DFT results

DFT (PBEsol) predicts that CoAu5 [P4/mmm] (+1.5% biaxial strain in the (001) plane) (remark: doubtful) has a magnetocrystalline anisotropy K per atom (K > 0 for an easy axis) of 0.043 meV per atom and a magnetocrystalline anisotropy energy per unit volume (positive values favor an easy axis) of 0.432 MJ/m³.
OFR2 predicts that Zn$_2$Ag$_2$Pb$_3$P$_4$ [P$\bar{3}$m1, #164] (remark: doubtful: it includes the strain energy of another functional's geometry) has a formation energy of -0.02 eV per atom.
DFT (PBEsol) gives monoclinic HfO$_2$ [P2$_1$/c, #14] (remark: without LO-TO splitting) a highest Γ-point phonon frequency of 768 cm⁻¹. Experiment gives it a highest zone-centre phonon of 773 cm⁻¹ (Raman scattering).
PBEsol+D3 gives C$_6$H$_6$N$_2$O$_2$ [Pna2$_1$, #33] (at a pressure of 4 GPa) a calculated direct gap E$_g$,dir of 2.590 eV.
DFT-LDA gives BP [P6$_3$/mmc, #194] (under biaxial strain of -1.5% in the (0001) plane) an electron band mass of 0.40 m₀. In experiments on unstrained BP (zincblende, F-43m), the electron mass is 0.67 m_e (300 K).
DFT (PBEsol) gives Zn2PN3 [Cmc21] a volume per atom of 10.4 A^3/atom.
HSE06 hybrid DFT gives HfNa$_2$Cs$_2$S$_4$ [C222, #21] a calculated bandgap energy of 3.95 eV.
PET-OMAD-S (machine-learned potential) gives CSi$_4$ [Imm2, #44] a bulk elastic modulus of 111 GPa.
DFT (PBEsol) predicts that Sn$_3$Nb$_2$Ge [Fdd2, #43] has a volume per atom of 20.9 A^3/atom.
HSE06 hybrid DFT predicts that HgRb$_2$Se$_2$ [C2/m, #12] has a formation energy of -0.94 eV per atom.
HLE16 predicts that Ca$_2$TeCl$_2$ [P$\bar{3}$m1, #164] has a calculated bandgap energy of 3.32 eV.
r2SCAN meta-GGA gives Mo$_4$Cr$_2$Ta$_3$ [P$\bar{3}$m1, #164] a volume per atom of 15.4 A^3/atom.
TASK gives BaLi4Sb2 [R-3m] a median optical transition energy E$_{med}$ of 4.828 eV.
RPA@r2SCAN predicts that NiPtZr$_3$Hf$_3$ [R3, #146] has a formation energy of -0.28 eV per atom.
PET-OMAD-S (machine-learned potential) predicts that NbMo15 [Pm-3m] has a lowest optical phonon frequency at Γ (imaginary shown as negative) of 144.6 cm⁻¹.
DFT (PBEsol) gives InAu$_2$Fe [Pmmm, #47] (uniaxial ε_[100] = +3%, ε$_⊥$ = 0) a density of states N(E) averaged over approximately E$_F$ ± 0.4 eV of 0.750 states/eV per atom, a largest local magnetic moment (spin contribution) of 2.732 Bohr magnetons, a strain energy E$_s$ of 8.042 meV per atom and a tension-positive uniaxial stress of 4.957 GPa.
DFT (PBEsol) predicts that FeWNb$_6$ [Amm2, #38] (lattice fixed to that of V$_6$WFe) has a mean distance to the closest neighbouring atom of 2.528 angstrom and an average distance from the Nb site to the atoms in its nearest-neighbour shell of 2.634 angstrom.
PET-OMat-S (machine-learned potential) gives TaMoRh8 [Cmmm] (+2% biaxial strain in the (001) plane, other dimensions held) a strain energy E$_s$ of 18.89 meV per atom and an average in-plane stress (tensile positive) of 9.767 GPa.
r2SCAN+D3(BJ) predicts that C$_7$H$_6$FN$_3$O$_4$S$_2$ [P1, #1] (under biaxial strain of +2.4% in the (001) plane) has a calculated direct gap E$_g$,dir of 3.865 eV.
HSE06 hybrid DFT gives YbPt5 [Cm] (+1% biaxial strain in the (001) plane) a density of states N(E) averaged over approximately E$_F$ ± 0.2 eV of 0.821 states/eV per atom.
PBE0 predicts that Cu2CdSiSSe3 [Cm] has a calculated direct gap E$_g$,dir of 2.326 eV.
HSE06 hybrid DFT gives Sc$_4$N$_2$Te$_3$ [Pnma, #62] a calculated direct gap E$_g$,dir of 1.787 eV.
r2SCAN meta-GGA gives In$_3$Rh [P4$_2$/mnm, #136] (under biaxial strain of +2.25% in the (110) plane) a volume per atom of 22.9 A^3/atom.
ωB97X gives HgCdCu$_4$Br$_8$ [Amm2, #38] a calculated direct gap E$_g$,dir of 6.499 eV.
HSE06 hybrid DFT gives SnAg$_2$SrS$_3$Se [P1, #1] (-1.5% axial strain in the [010] direction) a unit-cell parameter a of 6.404 angstrom, a lattice constant b of 6.316 angstrom, a c-axis length of 6.423 angstrom, a calculated density of 4.952 g/cm^3, a mean distance to the closest neighbouring atom of 2.525 angstrom and a smallest first-neighbour distance of strontium of 3.157 angstrom.
PET-OMat-S (machine-learned potential) gives ScSb [P6$_3$/mmc, #194] a formation energy of -0.92 eV per atom. Measurements on ScSb (Fm-3m) find a formation enthalpy of -224 kJ/mol (298 K, direct synthesis calorimetry).
SOGGA11 predicts that Ga$_7$N$_3$As$_3$Sb [Imm2, #44] (+2% axial strain in the [100] direction) has a volume per atom of 18.1 A^3/atom.
DFT (PBEsol) gives NiCo$_2$FeMn [Fmm2, #42] (under biaxial strain of +2.4% in the (001) plane) a longest Co–X distance (X = first-shell neighbor) of 2.450 angstrom and an ε$_⊥$ (normal to the (001) plane) of -1.870 %.
MACE-MPA-0 (machine-learned potential) gives TiAu2 [I4/mmm] (+1.5% biaxial strain in the (110) plane) a volume per atom of 17.6 A^3/atom. When unstrained TiAu2 (I4/mmm) is measured, the volume is 16.74 Å³/atom (diffraction).
TPSS predicts that CsCl-type AlRh (under biaxial strain of +2% in the (110) plane) has a density of states N(E) averaged over approximately E$_F$ ± 0.2 eV of 0.332 states/eV per atom, a mean Fermi speed of 5.024 10⁵ m/s, a strain energy E$_s$ of 11.74 meV per atom and an average in-plane stress (tensile positive) of 6.733 GPa.
r2SCAN meta-GGA gives V3Au [Pm-3m] a density of states N(E) averaged over approximately E$_F$ ± 0.2 eV of 1.622 states/eV per atom and a mean Fermi speed of 2.686 10⁵ m/s.
HSE06 hybrid DFT gives Ni$_2$MnTa [P4/mmm, #123] (remark: doubtful: it includes the strain energy of another functional's geometry) a formation energy of 0.01 eV per atom.